DFT results

Crystal & Symmetry & Case & Functional & Remark & Result & measured \\
\hline
InAl$_2$Ga$_2$PAs$_4$ & Cm & - & optPBE-vdW & doubtful: it includes the strain energy of another functional's geometry & formation energy -0.40 eV per atom & - \\
Cd$_2$Sn$_2$AsSb$_3$ & C2 & uniaxial strain ∥ [100]: +3%, transverse dimensions constant & r²SCAN & without LO-TO splitting & highest zone-center phonon frequency 194 cm⁻¹ & - \\
ε-Ti2N & P42/mnm & +1.5% uniaxial strain along [110] & PBEsol & - & density of states within about 0.2 eV of the Fermi level 0.487 states/eV per atom; energy relative to the unstrained cell 3.235 meV/atom; uniaxial stress, positive in tension 5.604 GPa & - \\
Ti$_2$CN$_4$ & P$\bar{3}$m1 & fixed Hf$_2$CN$_4$ cell & PBEsol+DMFT & - & largest lasting moment of a d shell in the paramagnet 0.000 μB; largest instantaneous moment of a d shell 1.283 μB & - \\
NiCu$_3$ & Cmmm & - & r²SCAN & - & density 9.305 g/cm³; mean distance to the nearest neighbour 2.500 Å; lattice constant a 5.034 Å; lattice constant b 7.022 Å; lattice constant c 2.517 Å; shortest distance from Ni to another atom 2.500 Å & - \\
BaPbSe$_2$ & R$\bar{3}$m & - & PBEsol & - & elastic Debye temperature 200.0 K & - \\
PdPtAgGa & I4/mmm & - & AM05 & doubtful: it includes the strain energy of another functional's geometry & energy of mixing from Pt2AgGa and Pd2AgGa in the P4/mmm structure -10.75 meV/atom & - \\
LiZrPdIn & F-43m & - & PBEsol & - & volume 16.8 Å³ per atom & - \\
SrAgSi3 & I4mm & +1.2% biaxial strain in the (110) plane & PBEsol & - & density of states within about 0.2 eV of the Fermi level 0.234 states/eV per atom; energy relative to the unstrained cell 2.090 meV/atom; mean in-plane stress, positive in tension 1.464 GPa & - \\
AuAg & R$\bar{3}$m & - & HISS & - & theoretical band gap 0.00 eV & - \\
VMoP$_2$ & Pmm2 & (1,1) superlattice & r²SCAN & - & mean distance from V to its 6 nearest neighbours 2.397 Å & - \\
HgSnSe & P3m1 & - & HSE06 & without LO-TO splitting & highest zone-center phonon frequency 159 cm⁻¹ & - \\
CoNiCu$_2$ & I$\bar{4}$m2 & - & r²SCAN & without LO-TO splitting & highest zone-center phonon frequency 276 cm⁻¹ & - \\
diamond-cubic Ge & - & - & r²SCAN & - & shear modulus (Hill average) 54.18 GPa; Young's modulus (Hill average) 129.7 GPa; elastic constant C11 125.7 GPa; elastic constant C12 44.13 GPa; elastic constant C44 65.53 GPa & shear modulus = 55.3 GPa, Young's modulus = 133 GPa (single crystal, 298 K, whisker, along its axis), C11 = 128.9 GPa (single crystal, 298 K), C12 = 48.26 GPa (diamond, single crystal, 298 K, adiabatic), C44 = 67.1 GPa (single crystal, 298 K) \\
CoBiS & Pmn2$_1$ & +2.25% (010) biaxial strain, out-of-plane dimension fixed & r²SCAN & - & lowest optical phonon at the zone centre (negative if imaginary) 80.65 cm⁻¹ & - \\
CaMgC$_4$ & Cmmm & - & PBEsol & - & hole mass (harmonic mean over directions) 1.306 m_e & - \\
orthorhombic OsB$_2$ & Pmmn & +1% isotropic strain within the (001) plane & WC & - & theoretical band gap 0.00 eV & unstrained OsB2 (orthorhombic, Pmmn): band gap = 0 eV (metallic, no gap) \\
RuCoNiAl$_3$ & P4mm & - & PBEsol & - & bulk modulus 192 GPa & - \\
AlGa3S4F4 & P3m1 & - & rVV10 & - & bulk modulus 38 GPa & - \\
Y$_2$ScInN$_4$ & P4mm & - & r²SCAN & - & mean electron effective mass 0.29 electron masses & - \\
Mg$_3$BeH$_4$F$_4$ & C2 & - & mTASK & doubtful & mean electron effective mass 0.98 electron masses & - \\
Mg5CdO6 & P-6m2 & - & mBJ & - & theoretical band gap 3.43 eV & - \\
Na$_4$Zr$_2$Se$_3$S$_3$ & Cm & - & r²SCAN & - & bulk modulus 38 GPa & - \\
dolomite-type BaB$_2$SnO$_6$ & - & -1.5% (0001) biaxial strain, out-of-plane dimension fixed & HSE06 & - & theoretical smallest direct gap 6.273 eV & - \\